HSE06@PBE gives HfSi7C8 in P3m1 a calculated bandgap of 1.76 eV.

MACE-MPA-0 (machine-learned potential) gives TiBiAl2O6 (titanium bismuth aluminum oxide) in R32 an E_f of -2.49 eV atom⁻¹.

DFT (LDA) predicts that I-gold(I) bromide in I41/amd (+2% (110) biaxial strain) (remark: doubtful: it relaxed to a cell whose proportions differ from the given one's by over 8%) has an average volume per atom of 24.5 Å³ per atom. Experiment gives unstrained AuBr (I41/amd) a volume of 27.85 Å³/atom (diffraction).

AM05 predicts that MgZnO2 (magnesium zinc oxide) in P3m1 (-3.6% (0001) biaxial strain) has a m_e* of 0.27 m0.

DFT (LDA) gives Ni3Fe in Pmmn a density of states within about 0.2 eV of the Fermi energy of 0.938 states/eV per atom, a spin polarisation in the vicinity of the Fermi level of -61.61 % and a maximum local spin moment of 2.674 μ_B. Measurements on Ni3Fe (phase not stated) find an ordered moment of 2.91 μB (for Fe).

SevenNet-l3i5 (machine-learned potential) gives GeSO3 in P21/m (remark: doubtful: it relaxed to a cell whose proportions differ from the given one's by over 8%) a lowest Γ-point phonon frequency excluding acoustic modes (imaginary reported as negative) of 54.47 cm^-1.

DFT (PBEsol) gives ZrHfO4 (zirconium hafnium oxide) in P21 (in the ZrTiO4 lattice) a m_e* of 1.53 m0.

WC gives cesium platinide in P63/mmc a calculated bandgap of 1.63 eV.

DFT (r2SCAN) gives copper aluminum oxide in R3m (remark: doubtful: it includes the strain energy of another functional's geometry) an E_f of -1.81 eV atom⁻¹.

RPBE gives InGaAlSb3 (indium gallium aluminum antimonide) in Cm (input geometry with Cm symmetry, configuration 1) (remark: doubtful: it includes the strain energy of another functional's geometry) an E_f of -0.16 eV atom⁻¹.

GLLB-SC gives cubic barium zirconate in Pm-3m (uniaxial strain ε = -1.2% along [111]) a m_e* of 0.57 m0.

non-SCC DFTB (tight binding) predicts that α-cristobalite silica in P41212 (-0.75% (001) biaxial strain) has a ΔE vs. the undeformed cell of 0.337 meV per atom and an average in-plane stress (σ_xx + σ_yy)/2 (tensile > 0) of -0.527 GPa.